DFT results

Calculations on Cu3Au-type Pt₃Ti with DFT (r2SCAN) yield an enthalpy of formation of -0.92 eV per atom. With DFT (r2SCAN), we obtain for Cr₆CoRh intermetallic (space group P4̄m2, tetragonal) (2/2 SL) (remark: doubtful) an enthalpy of formation of 0.25 eV per atom. Calculations on Co2PtNi3 (space group Amm2) with SevenNet-0 (machine-learned potential) yield an enthalpy of formation of 0.00 eV per atom. Calculations on Ca₂SiGeO₆ (space group R3̄m, rhombohedral) (2/2 SL) with hybrid DFT (HSE06) yield an enthalpy of formation of -2.58 eV per atom. Calculations on Ni₂BC (space group Amm2, orthorhombic) (3/3 SL) with MS-B86bl yield an enthalpy of formation of 0.20 eV per atom. With RPA@r²SCAN, we obtain for silver fluoride (AgF₂) (space group Immm, orthorhombic) an enthalpy of formation of -1.01 eV per atom. Measurements on AgF2 (Pbca) find a formation enthalpy of -360.1 kJ/mol (at 298 K, from a thermochemical table). Calculations on Ag₂AsPSe₂ (space group Pmn2₁, orthorhombic) (2/2 SL) with hybrid DFT (HSE06) (remark: doubtful: it includes the strain energy of another functional's geometry) yield an enthalpy of formation of -0.11 eV per atom. With WC, we obtain for MgTaPt2 (space group P4/mmm) (remark: doubtful: it includes the strain energy of another functional's geometry) an enthalpy of formation of -0.75 eV per atom. With DFT (r2SCAN), we obtain for AuLa₂LiO₂TeS (space group Pmm2, orthorhombic) (1/1 SL) an enthalpy of formation of -2.38 eV per atom. With DFT (PBEsol), we obtain for Fe₃Ni intermetallic (space group C2/m, monoclinic) an enthalpy of formation of 0.07 eV per atom. With DFT (r2SCAN), we obtain for Hf2TiN (space group Cmmm) an enthalpy of formation of -0.90 eV per atom. Calculations on Ni2AlSi2 (space group P-3m1) with DFT (r2SCAN) yield an enthalpy of formation of -0.42 eV per atom. With DFT (LDA), we obtain for magnesium ruthenium cobalt carbide (MgRu₂CoC) (space group P4/mmm, tetragonal) an enthalpy of formation of 0.01 eV per atom. With hybrid DFT (HSE06), we obtain for BaMg₂AuCd intermetallic (space group I4mm, tetragonal) an enthalpy of formation of -0.39 eV per atom. Calculations on RbKBr₂F₂ (space group Cmmm, orthorhombic) (1/1 SL) with hybrid DFT (HSE06) yield an enthalpy of formation of -1.88 eV per atom. With PET-OMAD-S (machine-learned potential), we obtain for Pt2Cu3Au3 (space group P2/m) (1 + 1 superlattice) an enthalpy of formation of -0.07 eV per atom. Calculations on hafnium vanadium telluride (HfVTe₄) (space group P3̄m1, trigonal) (1/1 SL) with rVV10 yield an enthalpy of formation of -0.48 eV per atom. With DFT (LDA), we obtain for Y₃PTe₂ (space group P3̄m1, trigonal) (remark: doubtful: it includes the strain energy of another functional's geometry) an enthalpy of formation of -1.59 eV per atom. Calculations on lanthanum tantalum niobium oxide (La₂TaNbO₈) (space group Cm, monoclinic) (2/2 SL) with DFT (r2SCAN) yield an enthalpy of formation of -3.51 eV per atom. With TM, we obtain for LaYNi₂Au intermetallic (space group Amm2, orthorhombic) (1/1 SL) (remark: doubtful: it includes the strain energy of another functional's geometry) an enthalpy of formation of -0.45 eV per atom. Calculations on TiWCoAg intermetallic (space group Pm, monoclinic) with DFT (r2SCAN) yield an enthalpy of formation of 0.23 eV per atom. With DFT (PBEsol), we obtain for Sr₂Pd₂Ga intermetallic (space group Fdd2, orthorhombic) an enthalpy of formation of -0.67 eV per atom. Calculations on K6OSeS (space group P-3m1) (2 + 2 superlattice) with DFT (PBEsol) yield an enthalpy of formation of -1.06 eV per atom. With DFT (PBEsol), we obtain for Rb₂TeSeS₄ (space group P1, triclinic) an enthalpy of formation of -0.53 eV per atom.